Compound; Symmetry; System; Method; Remark; Result; experiment
TiTaMo2; P4mm; -; r2SCAN meta-GGA; -; "density of states within about 0.2 eV of the Fermi level 0.986 states/eV per atom; mean Fermi velocity 4.478 10⁵ m/s; Drude plasma energy (mean over directions) 6.273 eV; Drude plasma energy (in the basal plane) 6.732 eV; Drude plasma energy (along c) 5.235 eV; resistivity times mean free path, ρλ (mean over directions) 6.505 10⁻¹⁶ Ω m²"; -
w-AlN; -; under uniaxial strain of +3% in the [11-20] direction; DFT (PBEsol); -; "lattice constant a 3.117 Å; lattice constant c 4.955 Å; density 3.204 g/cm³; mean distance to the nearest neighbour 1.896 Å; shortest distance from N to its first shell of neighbours 1.896 Å; longest distance from N to its first shell of neighbours 1.909 Å"; "unstrained AlN (P63mc): density = 3.3 g/cm³ (ceramic, 99% purity); unstrained AlN (wurtzite, P63mc): a = 3.11, c = 4.98 Å"
NaCl-type MgSe; -; -; revTPSS; -; volume 20.6 Å³ per atom; -
zinc-blende CdSe; F-43m; -; rSCAN; -; formation energy -0.75 eV per atom; CdSe (P63mc): formation enthalpy = -144.8 kJ/mol, or -0.7504 eV/atom
CsNbF6; R-3; -; PW91; -; volume 19.3 Å³ per atom; volume = 18.22 Å³/atom (diffraction)
CdCN2; R-3m; -; r2SCAN meta-GGA; doubtful; hole mass (harmonic mean over directions) 0.858 m_e; -
AgCd; Pm-3m; -; DFT (PBEsol); -; bulk modulus 98 GPa; -
Ga2AlBN4; P-42m; (001) in-plane biaxial strain of +2.25%, no out-of-plane cell relaxation; DFT (PBE); -; calculated smallest direct gap 2.733 eV; -
LiMg2Ag3; P-3m1; -; PET-OMAD-S (machine-learned potential); -; volume 16.9 Å³ per atom; -
ScNi; Pm-3m; P = 12 GPa; DFT (PBEsol); -; "lattice constant a 3.038 Å; density 6.140 g/cm³; mean distance to the nearest neighbour 2.631 Å; shortest distance from Ni to its first shell of neighbours 2.631 Å; longest distance from Ni to its first shell of neighbours 2.631 Å; change in volume -8.083 %"; ScNi (CsCl type, Pm-3m) at ambient pressure: a = 3.171 Å
Ti2GaC MAX phase; P63/mmc; -; DFT (PBEsol); -; "lattice constant a 3.044 Å; lattice constant c 13.30 Å; density 5.522 g/cm³; mean distance to the nearest neighbour 2.271 Å"; a = 3.07, c = 13.52 Å (MAX phase)
cubic perovskite YRh3B; -; -; PET-OMAD-S (machine-learned potential); without LO-TO splitting; highest zone-center phonon 529 cm⁻¹; -